At the r2SCAN level, the calcium scandium germanide Ca$_{3}$ScGe$_{4}$ [Pmm2] shows a ρ of 4.11 g/cm³, a cohesive energy per atom of 3.95 eV/atom and a Fermi-level density of states of 0.428 per eV per atom.
At the r2SCAN level, Dy3Y2Pd2Pb [C2/m] (remark: 4f moments left out; the magnetic order is undecided) shows a magnetization M of 0.07 μB/atom.
At the r2SCAN level, zinc-blende ZnS [F$\bar{4}$3m] shows a theoretical bandgap energy of 2.70 eV. Measurements on it find a band gap of 3.68 eV (zinc blende, direct, bulk).
At the r2SCAN level, MnGa$_{4}$ intermetallic [Im$\bar{3}$m] (no spin) shows a theoretical bandgap energy of 0.00 eV. As measured, MnGa4 (Im-3m) has a band gap of 0 eV (a metal, no gap).
At the DFT code (r²SCAN) level, CuGaO$_{2}$–CuScO$_{2}$ alloy (25% CuScO$_{2}$) doped with Mg to 10^20.1 cm⁻³, grown at 1000 °C, anion share 0.55, copper share 1 and a hydrogen partial pressure of 10^−2 bar, with a post-growth anneal at 775 °C (remark: hydrogen from H2 or its compound with the anion, whichever gives it the lower chemical potential; a lower limit) shows a log10 of the solid solubility limit in atoms/cm³ of 21.50.
At the VASP (PBEsol with hybrid band edges) level, a crystal of BAs grown at anion share 0.5 and a temperature of 1400 °C, with beryllium doping of 10^19.1 per cm³ shows a log₁₀(p/cm⁻³) of 19.10, an acceptor energy level of 0.0474 eV, a decimal logarithm of the compensation charge density in cm⁻³ of 14.09, a log10 of the solid solubility limit in atoms/cm³ of 20.10 and a dopant supersaturation of -0.659 eV.
According to r2SCAN, the yttrium thorium nitride Y$_{3}$ThN$_{4}$ [Pm$\bar{3}$m] has a ρ of 7.47 g/cm³, a cohesive energy per atom of 6.58 eV/atom and a Fermi-level density of states of 0.168 per eV per atom.
According to our DFT code (PBEsol), Si: the Si(001) surface with 2 Ge and 3 H added, structure 4c7435 has a ΔE vs. initial structure of 0.22 eV.
At the r2SCAN level, the (101) face of iridium phosphide Ir$_{3}$P$_{2}$ [P$\bar{4}$m2] shows a γ$_{surf}$ of 1.16 J m⁻².
According to our DFT code (PBEsol), Cu: the Cu(100) surface with 1 O and 1 H added, structure 068dbc has a ΔE vs. initial structure of -0.22 eV.
At the r²SCAN+rVV10 level, matlockite-type barium hydride bromide shows a cell volume per atom of 24.9 Å³/atom. When it is measured, the volume is 25.30 Å³/atom (diffraction).
According to r2SCAN, Tm$_{3}$B$_{2}$N$_{4}$ [Immm] has a cell volume per atom of 11.3 Å³/atom.
According to B3LYP-D3(BJ) saddle energies with OrbMol vibrations in transition-state theory, SnMe3(OCH2CF3), 250 °C has a log₁₀(selectivity for oxide) of 1.03.
At the HSE06+D3 level, lead chloride [P4/nmm] shows a magnetization M of 0.00 μB/atom.
According to r2SCAN, the (11$\bar{2}$2) face of Ta$_{5}$Ga$_{3}$ intermetallic [P6$_{3}$/mcm] has a γ$_{surf}$ of 2.12 J m⁻².
At the HSE06 momentum matrix elements and transition energies level, the Ba–O complex in Ga$_{35}$In$_{1}$N$_{36}$ shows a rate coefficient for radiative electron capture of 1.49 10⁻¹³ cm³/s.
According to r2SCAN, the cesium palladium copper arsenide CsPd$_{2}$Cu$_{2}$As$_{2}$ [P6$_{3}$/mmc] has a ρ of 7.15 g/cm³, an E$_{hull}$ (compound itself excluded from the hull) of 110 meV/atom, a cohesive energy per atom of 3.50 eV/atom and a Fermi-level density of states of 0.38 per eV per atom.
At the r2SCAN level, hexagonal Pd$_{2}$As shows a magnetization M of 0.00 μB/atom.
At the r²SCAN+rVV10 level, Tl$_{2}$AlTeI$_{3}$ [P2$_{1}$] shows a magnetization M of 0.00 μB/atom.
According to VASP (PBEsol with hybrid band edges), a cubic BN crystal with 10^18.6 beryllium atoms per cubic centimeter, grown at 1700 °C and anion share 1 in a hydrogen ambient of 10^−0.5 bar and subsequently heat-treated at 700 °C (remark: hydrogen from H2 or its compound with the anion, whichever gives it the lower chemical potential) has a log₁₀(p/cm⁻³) of 16.24, an acceptor energy level of 0.378 eV and a dopant supersaturation of 0.0602 eV.
According to r2SCAN, Ta$_{7}$AsSe$_{2}$ [P2$_{1}$/m] has a magnetization M of 0.00 μB/atom.
At the r2SCAN level, Heusler LuPd$_{2}$Sn(331) shows a γ$_{surf}$ of 1.31 J m⁻².
According to r2SCAN, Tb5Ni2In [P212121] (remark: 4f moments left out) has a magnetization M of 0.00 μB/atom.
At the DFT code (PBEsol) level, HfO2: polar orthorhombic HfO2 with 1 C and 1 Zr added, and 1 Hf and 2 O removed, in charge state +2, structure 7088f2 shows a ΔE vs. initial structure of 1.21 eV.